hexagonal W₂Mo₃C₅ (No. 187) | DFT-PBEsol | elastic modulus C33 936.2 GPa | elastic modulus C44 294.8 GPa | Poisson's ratio νH in the Hill approximation 0.209 | polycrystalline longitudinal sound velocity 8.083 km/s | speed of sound (shear waves, polycrystal) 4.903 km/s | Debye temperature from elastic constants 743.5 K
trigonal Cd₂ZnSeTe₂ (No. 156) | DFT-PBEsol | bulk modulus 47 GPa
tetragonal Ga₂GeSe (No. 122) | DFT-r2SCAN | ΔEf -0.35 eV per atom
monoclinic BaSrPdPtH₈ (No. 8) | optB88-vdW | calculated band gap Eg 1.94 eV
trigonal Cu₂HfAs₂ (No. 164) | DFT-PBEsol | elastic modulus C33 188.6 GPa | elastic modulus C44 29.78 GPa | Poisson's ratio νH in the Hill approximation 0.351 | polycrystalline longitudinal sound velocity 4.468 km/s | speed of sound (shear waves, polycrystal) 2.141 km/s | Debye temperature from elastic constants 281.3 K
NbTiS4 (P-1) | HISS | calculated band gap Eg 0.00 eV
cubic LaEu₃Po₄ (No. 221) | DFT-PBEsol | bulk modulus 41 GPa
rhombohedral CsNbO₃ (No. 160) | DFT-r2SCAN | ⟨ε∞⟩ 4.336 | polarization-averaged long-wavelength refractive index 2.082 | birefringence (ne − no) -0.193
monoclinic KMgCuS₂ (No. 13) | DFT-r2SCAN | softest optical mode frequency at q = 0 (negative if unstable) 14.48 cm⁻¹ | ⟨ε∞⟩ 4.010 | polarization-averaged long-wavelength refractive index 2.002
tetragonal TaMo₈ (No. 139), +0.75% shear strain between [001] and [100] | EAM (force field) | softest optical mode frequency at q = 0 (negative if unstable) 112.5 cm⁻¹
cubic TaC, -1% biaxial strain in the (110) plane | DFT-PBEsol | density of states N(E) averaged over approximately EF ± 0.2 eV 0.304 states/eV per atom | avg. Fermi velocity vF 9.649 10⁵ m/s | energy difference ΔE with respect to the unstrained lattice 4.534 meV per atom | mean biaxial stress (tension positive) -6.963 GPa
Ga3AlSb4 (P3m1) | r²SCAN0 | calculated band gap Eg 1.60 eV
rhombohedral BaSeSO₆ (No. 146), +0.8% biaxial strain in the (0001) plane | rVV10 (remark: without LO-TO splitting) | highest-frequency Γ mode without LO–TO splitting 1166 cm⁻¹
Y2ZrNiCu2Al3 (Amm2) | DFT-HSE06 (remark: doubtful: it relaxed to a cell whose proportions differ from the given one's by over 8%) | ΔEf -0.53 eV per atom
NiIrCo2 (F222) | HISS (remark: doubtful: the cell isn't fully relaxed) | magnetization M 1.61 μ_B/atom
monoclinic VCrNi₁₀ (No. 12) | PET-OMat-S (machine-learned potential) | volume per atom 10.9 Å^3/atom
orthorhombic Cu₂CdTiS₂Se₂ (No. 42) | LDA+U | hole effective mass (harmonic mean over directions) 0.767 mₑ
tetragonal In₂CuO₄ (No. 130) | DFT-r2SCAN (remark: not the ground state) | softest optical mode frequency at q = 0 (negative if unstable) 88.30 cm⁻¹
In4As3Sb (Pmm2) | DFT-HSE06 (remark: without LO-TO splitting) | highest-frequency Γ mode without LO–TO splitting 220 cm⁻¹
monoclinic CaBiSe₃ (No. 12) | DFT-r2SCAN | volume per atom 31.4 Å^3/atom
PbGe2SSe2 (P-3m1) | DFT-PBEsol (remark: without LO-TO splitting) | highest-frequency Γ mode without LO–TO splitting 211 cm⁻¹
monoclinic Ga₂BiSbSe₄Te₂ (No. 8) | DFT-r2SCAN (remark: doubtful: it includes the strain energy of another functional's geometry) | ΔEf -0.34 eV per atom
monoclinic Hf₂ZrN (No. 5) | PET-OMat-S (machine-learned potential) | bulk modulus 140 GPa
laitakarite (Bi₄Se₃), -1.5% uniaxial strain along [1-100] | rVV10 | volume per atom 31.8 Å^3/atom; vs observed: unstrained Bi4Se3 (R-3m): volume = 30.08 Å³/atom (diffraction)